When a sheet of SnGeS4 is calculated with r2SCAN, the calculated direct band gap is 1.527 eV.
We ran DD-RSH-CAM on sulphur (space group C2/c, monoclinic) ([010]–[001] shear strain: +1.5%) and found that its calculated direct band gap is 3.537 eV.
When Cd2 S1 Te3 Zn2 (space group R3m, rhombohedral) is calculated with r2SCAN, the calculated direct band gap is 0.498 eV.
We ran HSE06 on the rubidium silver hafnium selenide Rb2Ag2HfSe4 (space group C222, orthorhombic) and found that its calculated direct band gap is 3.059 eV and its median ħω of optical transitions is 6.495 eV.
We ran evGW0@r²SCAN on silver(I) cyanide (space group R3m, rhombohedral) and found that its calculated direct band gap is 6.548 eV.
When Be1 Cd3 Se1 Te3 (space group Amm2, orthorhombic) (using the BeZn3SeTe3 cell parameters) is calculated with PBEsol, the calculated direct band gap is 1.210 eV.
We ran QSGW on the potassium barium phosphide KBaP (space group F-43m, cubic) ((110) in-plane biaxial strain of +1.2%) and found that its calculated direct band gap is 2.529 eV.
When 36H-carborundum (space group P3m1, trigonal) (uniaxial [0001] strain of +4.5%) is calculated with HSE06, the calculated direct band gap is 3.898 eV, the strain energy per atom is 34.61 meV/atom and the tension-positive uniaxial stress is 23.25 GPa. As measured, unstrained SiC (cubic, F-43m) has a smallest direct gap of 6.0 eV (300 K).
When Ba1 Ca3 Ge4 O12 (space group Pm, monoclinic) is calculated with LC-ωPBE, the calculated direct band gap is 8.621 eV.
We ran HSE06 on As1 B1 Ga2 P2 (space group I-4m2, tetragonal) (using the Al2BP2As cell parameters) and found that its calculated direct band gap is 1.257 eV.
We ran r²SCAN+D3(BJ) on tetragonal CHN (0.5 GPa) and found that its calculated direct band gap is 7.087 eV.
When hexalithium uranate (space group R-3m, rhombohedral) (uniaxial [1-100] strain of +2%) is calculated with PBEsol, the calculated direct band gap is 2.190 eV.
When NaLaIn2Cl6 (space group R3) is calculated with B3PW91, the calculated direct band gap is 5.162 eV.
When La2 N2 S2 Ti1 (space group I4/mmm, tetragonal) is calculated with HSE06, the calculated direct band gap is 1.288 eV.
When the magnesium cadmium zinc telluride Mg2CdZnTe4 (space group Cm, monoclinic) (uniaxial [001] strain of -1.5%) is calculated with GLLB-SC, the calculated direct band gap is 2.434 eV.
When Hf1 S4 Se1 (space group P2/m, monoclinic) is calculated with HSE06+D3, the calculated direct band gap is 1.798 eV, the Hill-averaged shear modulus GH is 20.33 GPa, the Young's modulus (Voigt–Reuss–Hill average) is 49.85 GPa and the Poisson's ratio νH in the Hill approximation is 0.226.
When S3 Se1 Sn1 W1 (space group R3m, rhombohedral) is calculated with HSE06+D3(BJ), the calculated direct band gap is 1.627 eV.
When anti-CdCl2-type cesium monoxide (space group R-3m, rhombohedral) is calculated with GW (G0W0@PBE), the calculated direct band gap is 2.171 eV. When Cs2O (R-3m) is measured, the smallest direct gap is 2.2 eV (powder, 4.2 K, optical absorption).
We ran HSE06 on Ge6 S1 Se4 Te1 (space group Cm, monoclinic) and found that its calculated direct band gap is 0.662 eV.
When Rb2CaMgSb2 (space group P-4m2) (+0.5% uniaxial strain along [001]) is calculated with evGW0@r²SCAN, the calculated direct band gap is 2.255 eV.
When O1 Se1 Sn1 (space group P3_1, trigonal) is calculated with r2SCAN, the calculated direct band gap is 1.732 eV.
We ran r2SCAN on Ag1 Cd1 Cu1 S4 Si1 (space group I-4, tetragonal) and found that its calculated direct band gap is 1.271 eV.
We ran HSE06 on Cu2C2N2SeS (space group P3m1) and found that its calculated direct band gap is 3.073 eV and its median ħω of optical transitions is 6.670 eV.
We ran rev-vdW-DF2 on orthorhombic elemental iodine and found that its calculated direct band gap is 1.101 eV. Measurements on it find a band gap of 1.3 eV.